Computed values

compound  space group  method  result  experimental value
Sc2MoRh9  P4/mmm  r2SCAN  magnitude of C<sub>Q</sub>(Mo) 0.256 MHz; highest pure quadrupole resonance frequency of molybdenum 0.077 MHz  -
Zr<sub>4</sub>C<sub>2</sub>BiSb  P-6m2, #187  r2SCAN  R(450 nm) 44 %; R(550 nm) 51 %; R(633 nm) 52 %; R(650 nm) 53 %  -
ScCoNiAl  F-43m  r2SCAN  Al 3p electron count per atom (filled states) 2.7; Al 3p-band center vs. E<sub>F</sub> (occupied states) -3.03 eV  -
SnRh<sub>4</sub>Y<sub>5</sub>  P4/mmm, #123  r2SCAN  free-carrier plasma energy without interband screening 3.88 eV; minimum Drude plasma frequency over polarization directions 3.27 eV; first (lowest) plasmon energy 11.60 eV; plasmonic quality factor −ε<sub>1</sub>/ε<sub>2</sub> at 633 nm 0.28; solar absorptance of an opaque sample 41 %; luminous transmittance of a 10 nm thick film 37 %  -
alpha-GeSe  Pnma  r2SCAN+rVV10  incompressibility 29 GPa  bulk modulus = 37.9 GPa
Fe<sub>2</sub>Ba<sub>3</sub>O<sub>8</sub>  C2/m, #12  r2SCAN+U  average electron effective mass 1.70 m₀  -
Fe3P6O20  C2221  HSE06  computed smallest direct gap 1.08 eV  -
Ba2NiIr3O12  C2/m  HSE06  computed bandgap energy 0.00 eV  -
C<sub>6</sub>H<sub>3</sub>Cl<sub>2</sub>OTl  P2<sub>1</sub>/c, #14  r2SCAN+rVV10  C 2p electron count per atom (filled states) 2.7; barycentre of the filled part of the C 2p band referenced to the valence band edge E<sub>v</sub> -5.28 eV; O 2p electron count per atom (filled states) 4.7; barycentre of the filled part of the O 2p band referenced to the valence band edge E<sub>v</sub> -3.75 eV; Cl 3p electron count per atom (filled states) 5.0; barycentre of the filled part of the Cl 3p band referenced to the valence band edge E<sub>v</sub> -3.89 eV  -
NiRhIO6  P-31c  r2SCAN  magnetic moment 0.00 μ_B/atom  -
FeNbB  Pnma, #62  r2SCAN  density of states at the Fermi level 0.27 per eV per atom  -
Mg<sub>4</sub>SrSi<sub>2</sub>  P4<sub>2</sub>/mnm, #136  r2SCAN  incompressibility 51 GPa  -